DFT results

When the ordered Al₀.₅Ga₀.₅P₀.₅As₀.₅(010) surface (space group #26) (20.4 Å thick film) is calculated with PBE, the electron affinity is 3.97 eV. We ran HSE06@PBE on a sheet of Pb2Ge2SSe2Te (remark: doubtful) and found that its electron affinity is 3.07 eV. When the ordered Mg₀.₂₅Cd₀.₅Zn₀.₂₅S(112̄0) surface (space group #156) (4.0 Å thick film) is calculated with PBEsol, the electron affinity is 3.57 eV. We ran HSE06@PBE on an isolated sheet of rhombohedral WS₂ (3 monolayers) (remark: doubtful) and found that its electron affinity is 3.57 eV. When an isolated sheet of PtSnS₄ (space group #12) (2 monolayers) is calculated with PBE, the electron affinity is 4.81 eV. When the ordered Ga₀.₂₅Al₀.₇₅N(112̄0) surface (space group #156) (7.8 Å thick film) is calculated with PBEsol, the electron affinity is 3.31 eV. We ran rev-vdW-DF2 on an isolated sheet of orthorhombic GeS (1 monolayer) and found that its electron affinity is 3.54 eV. Experimentally, GeS (Pnma) has an electron affinity of 4.11 eV (photoemission ionisation energy minus band gap). We ran PBEsol on the ordered PbTe₀.₂₅S₀.₂₅Se₀.₅(110) surface (space group #99) (6.1 Å thick film) and found that its electron affinity is 3.34 eV.